Y4GaSbS9 (Aea2): calculated and measured properties

Volume: calculated: DFT-r2SCAN 22.1 Å³/atom | expt.: 21.67 Å³/atom (293 K, diffraction)